Calculated properties

We ran r²SCAN on monoclinic LaVN3 [P2_1/c] and found that its bulk modulus is 95 GPa.
We ran r²SCAN on tetragonal NiTaO4 [I4_1md] and found that its bulk modulus is 203 GPa.
When trigonal BiIn2Te3 [P-3m1] is calculated with r2SCAN+rVV10, the bulk modulus is 43 GPa.
When hexagonal NbFe6Ge6 [P6/mmm] is calculated with r²SCAN, the bulk modulus is 148 GPa.
We ran r²SCAN on HfZr2O [Pnna] and found that its bulk modulus is 146 GPa.
We ran r²SCAN on CuGaSeS [I212121] and found that its bulk modulus is 77 GPa.
We ran r²SCAN on trigonal Ba2Ta3O9 [P-3m1] and found that its bulk modulus is 208 GPa.
We ran r²SCAN on orthorhombic BaSrAuN [Cmcm] and found that its bulk modulus is 46 GPa.
We ran r2SCAN+rVV10 on monoclinic Bi3ScS6 [P2_1/m] and found that its bulk modulus is 48 GPa.
When tetragonal LiNiRhF6 [P4_2nm] is calculated with r2SCAN+U, the bulk modulus is 92 GPa.
We ran r2SCAN+rVV10 on tetragonal ZrSiSe [P4/nmm] and found that its bulk modulus is 107 GPa. Experimentally, it has a bulk modulus of 80 GPa (tetragonal P4/nmm, 298 K, Birch-Murnaghan fit, B0' = 16, high-pressure synchrotron XRD).
When SrMo2O2(P2O7)2 [P21/c] is calculated with r²SCAN, the bulk modulus is 80 GPa.
We ran r2SCAN+rVV10 on GaSe [P-6m2] and found that its bulk modulus is 32 GPa. In the lab, it shows a bulk modulus of 35.5 GPa (synchrotron X-ray diffraction in a diamond anvil cell).
We ran r²SCAN on cubic ScZr3N4 [Pm-3m] and found that its bulk modulus is 253 GPa.
When rhombohedral Co2Sn3Te3 [R-3] is calculated with r²SCAN, the bulk modulus is 80 GPa.
When Hf2ZrN4 [Pnma] is calculated with r2SCAN+rVV10, the bulk modulus is 218 GPa.
When tetragonal Zr4MoC4 [I4/m] is calculated with r²SCAN, the bulk modulus is 204 GPa.
When tetragonal BeCdPb2As4 [I-42m] is calculated with r2SCAN+rVV10, the bulk modulus is 57 GPa.
When NdIr2Si2 [P4/nmm] is calculated with r²SCAN, the bulk modulus is 186 GPa.
When tetragonal CaC4O4 [I4/mcm] is calculated with r²SCAN, the bulk modulus is 73 GPa.
We ran r²SCAN on orthorhombic CaAg2Ga [Pnma] and found that its bulk modulus is 65 GPa.
We ran r²SCAN on LaCu3Al2 [Cmmm] and found that its bulk modulus is 102 GPa.
We ran r²SCAN on orthorhombic TiW2Ge6 [C222] and found that its bulk modulus is 166 GPa.
We ran r2SCAN+rVV10 on Ni2CoSe4 [Cm] and found that its bulk modulus is 88 GPa.